First-principles data

Formula  Space group  System  experimental value  Theory  Remark  Computed lowest direct band-gap energy E_dir [eV]
zinc blende titanium(IV) carbide  No. 216  -  -  PBE  -  0.453
Cs2Pt3S2Se2  No. 42  -1% (001) biaxial strain  -  HSE06@PBE  -  2.494
rutile GeO2  P42/mnm  -2% biaxial strain in the (001) plane  unstrained GeO2 (rutile, P42/mnm): band gap = 4.68 eV  PBE  -  1.376
CuBiO2  No. 156  at 8 GPa  -  PBE0  -  2.761
zinc blende carborundum  -  -  smallest direct gap = 6.0 eV (cubic, 300 K)  PBEsol  -  4.459
Ga2TeSe  P3m1  -0.8% biaxial strain in the (0001) plane  GaTe0.5Se0.5 (alloy, monoclinic, C2/m): band gap = 1.8 eV (nanostructure, photoluminescence)  HSE06@PBE  -  1.095
Li4SrSe2I2  P4/mmm  +3% shear strain between [001] and [100]  -  HSE06@PBE  -  3.087
Zn5HgTe6  No. 156  -  -  PBE0@PBE  -  1.785
MgZnGa4O8  F-43m  -  Zn0.5Mg0.5Ga2O4 (alloy, spinel, Fd-3m): optical gap = 4.75 eV (single crystal, optical absorption)  PBEsol  -  2.939
Cs4WSeO6  No. 143  -  -  PBE  -  2.516
ordered In0.5Sc0.5N  No. 156  at 3 GPa  -  RPBE  -  1.420
Mg3Si2GeN6  P31m  -  -  PW91  -  1.040
PbGeP2  No. 156  -  -  PBE+D3(BJ)  doubtful: the gap is so narrow that the bands may be crossed or inverted  0.296
La2ScAlO6  P4/mmm  -  -  PBEsol  -  2.820
InCuGa2O4  P-6m2  -  -  r²SCAN  doubtful: the gap is so narrow that the bands may be crossed or inverted  0.106
NaMgHBr2  Pmmm  at 0.5 GPa  -  GW (G0W0 from PBE)  -  6.048
HfSi5C6  No. 156  -  -  GW (G0W0 from PBE)  -  1.742
TaNbO5  No. 6  +1% (010) biaxial strain  -  HSE06@PBE  -  4.472
ordered ZnS0.75Se0.25  No. 156  -  -  PBEsol  -  1.558
zinc blende cuprous iodide  -  -  band gap = 2.95 eV  HSE06  -  2.062
zirconium disulphide  -  ultrathin sheet  -  HSE06@PBE  -  2.311
ordered Sn0.5Ge0.5Se  No. 99  -  -  rVV10  -  0.541
GeSi7  Amm2  +1% uniaxial strain along [001]  -  HSE06  -  1.360
ScGaO3  R3c  -  -  HSE06  -  5.709
ordered Ga0.5Al1.5O3  No. 148  [11-20] axis strained uniaxially by +1%  Ga0.5Al1.5O3 (alloy, R-3c): band gap = 7.88 eV (film, XPS energy-loss onset)  PBEsol  -  4.365
InAlO3  R3c  +1% biaxial strain in the (10-10) plane, other dimensions held  -  HSE06@PBE  -  3.703
Sr2HfSnO6  No. 87  -  -  LDA  -  4.414
La4Y2O9  No. 12  at 5 GPa  -  PBE  -  3.929
HfWO5  Pm  -  -  LAK  -  1.158
CaZn3O4  Amm2  -  -  mBJ  -  3.195
w-boron monoarsenide  -  biaxially strained by +2% in the (0001) plane, cell otherwise fixed  unstrained BAs (F-43m): smallest direct gap = 4.12 eV (298 K, ellipsometry)  GFN1-xTB (tight binding)  -  2.448
ordered Mg0.25Cd0.25Zn0.5S  No. 156  -  -  PBE+D3(BJ)+U  -  1.899